Crystal  Space group  System  Method  Result  expt.
Sr(SCN)2  C2/c  -  HSE06  calculated band-gap energy 5.01 eV  -
tetragonal OPtTh  P4/nmm  -  HSE06  formation energy -2.48 eV/atom  -
rhombohedral Cu3NbSSe3  R3m  -  HSE06  calculated lowest direct bandgap 2.80 eV  -
hexagonal Ge3Zr5  P63/mcm  -  r2SCAN  formation energy -0.87 eV/atom  -
orthorhombic Swarts reagent (SbF3)  Ama2  -  HSE06  calculated lowest direct bandgap 6.36 eV  -
cubic ordered Ba0.25Sr0.5Ca0.25  Fm-3m  -  anisotropic Eliashberg theory in PBEsol  critical temperature within the anisotropic Migdal–Eliashberg formalism 0.0 K  -
monoclinic Al3MgN6ScSi  P21  -  HSE06  calculated band-gap energy 3.69 eV  -
1T-palladium ditelluride  -  -  PBEsol  resistivity ρ at 300 K 17.5 μΩ·cm  resistivity = 23 μΩ cm (single crystal, 295 K, electrical transport)
KOCN  Ima2  gap: HSE06, wavelength: 589, thickness: 500  r²SCAN with independent particles and HSE06's gap, at long wavelengths  n(0) (IPA) 1.58; Δn(ω→0) in the IPA 0.198  -
half-Heusler PdSbSc  F-43m  -  r2SCAN  high-frequency dielectric constant 16.19; lowest optical phonon frequency at Γ 168 cm-1; highest Γ-point phonon frequency including LO–TO splitting 230 cm-1; Pekar factor 1/ε∞ − 1/ε_0 0.0101  -
tetragonal PSnSr  P4/nmm  -  r2SCAN  formation energy -0.88 eV/atom  -
monoclinic Cl3H2NZn2  C2  -  r²SCAN+rVV10  net spin moment 0.00 μB/atom  -